* BaCu2As2 (space group P4/nmm): PET-OMAD-S (machine-learned potential) (remark: without LO-TO splitting) maximum zone-center phonon frequency (no LO-TO splitting) 189 1/cm
* TiAg2 (space group P6/mmm, No. 191): PET-OMat-S (machine-learned potential) (remark: without LO-TO splitting) maximum zone-center phonon frequency (no LO-TO splitting) 187 1/cm
* Cu4Sn (space group I4/m), -0.8% biaxial strain in the (001) plane: HSE06 (remark: without LO-TO splitting) maximum zone-center phonon frequency (no LO-TO splitting) 193 1/cm
* chalcopyrite zinc germanium arsenide (space group I-42d, No. 122), (110) plane strained biaxially by +3.6%, remaining dimensions unchanged: PET-OMat-S (machine-learned potential) (remark: without LO-TO splitting) maximum zone-center phonon frequency (no LO-TO splitting) 242 1/cm [experiment: unstrained ZnGeAs2 (I-42d): highest zone-centre phonon = 276 cm⁻¹ (room-temperature micro-Raman)]
* Ga2BP3 (space group P3m1, No. 156): PET-OMat-S (machine-learned potential) (remark: without LO-TO splitting) maximum zone-center phonon frequency (no LO-TO splitting) 710 1/cm
* vacancy-ordered double perovskite rubidium hexabromopalladate (space group Fm-3m, No. 225): PBEsol (remark: without LO-TO splitting) maximum zone-center phonon frequency (no LO-TO splitting) 260 1/cm
* Ca2SnF8 (space group C2/m, No. 12): HSE06 (remark: without LO-TO splitting) maximum zone-center phonon frequency (no LO-TO splitting) 620 1/cm
* PtF3 (space group R-3c): r2SCAN (remark: without LO-TO splitting) maximum zone-center phonon frequency (no LO-TO splitting) 513 1/cm